* TlGaS2, 2D sheet, isotropic in-plane strain of +2%: DFT (PBEsol) mean nearest-neighbour distance 2.483 Å, thickness excluding van der Waals radii 4.905 Å, smallest first-neighbour distance of sulfur 2.405 Å, longest S–X distance (X = first-shell neighbor) 2.561 Å
* Si2GeSn [R3m], +3% biaxial strain in (10-10), no Poisson relaxation: GFN1-xTB (tight binding) strain energy 21.04 meV/atom, average in-plane normal stress (+ tensile, − compressive) 4.187 GPa
* NiAg3 [Pm-3m]: LAK (remark: doubtful: it includes the strain energy of another functional's geometry) E_f 0.28 eV atom⁻¹
* CsDyMnSe3 [Cmcm]: DFT (PBE) E_f -1.59 eV atom⁻¹
* Mo4SSe3Te4 [Pm], -2.4% uniaxial strain along [010], other dimensions held: HSE06@PBE calculated bandgap 0.85 eV
* SnGe2O6 [C2/c], +1% biaxial strain in (001), no Poisson relaxation: PET-MAD-S 1.6 (machine-learned potential) lowest q = 0 optical phonon frequency ν_opt (minus sign if imaginary) 73.65 cm^-1
* VNb2TaSe8 [Cmmm]: DFT (r2SCAN) (remark: doubtful: it includes the strain energy of another functional's geometry) E_f -0.78 eV atom⁻¹
* MnP-type CrP [Pnma], -3% biaxial strain in the (100) plane: RPBE mean atomic volume 12.0 Å³ per atom; vs expt.: unstrained CrP (Pnma): volume = 12.47 Å³/atom (diffraction)
* WNi2Al [Fm-3m], external pressure of 4 GPa: DFT (PBEsol) unit-cell parameter a 5.817 Å, mass per unit volume 11.08 g/cm³, mean nearest-neighbour distance 2.519 Å, smallest first-neighbour distance of tungsten 2.519 Å, longest W–X distance (X = first-shell neighbor) 2.519 Å, change in cell volume -1.650 %
* Sn3SiO8 [R-3]: DFT (PBE) average electron effective mass 0.15 mₑ
* Nb3RuCN2 [I4mm], at 2 GPa: PW91 DOS near EF (about ±0.2 eV) 0.570 states/eV per atom
* Mn2ZnTe3 [P-3m1], -0.5% uniaxial strain along [0001]: DFT (LDA) mean atomic volume 20.9 Å³ per atom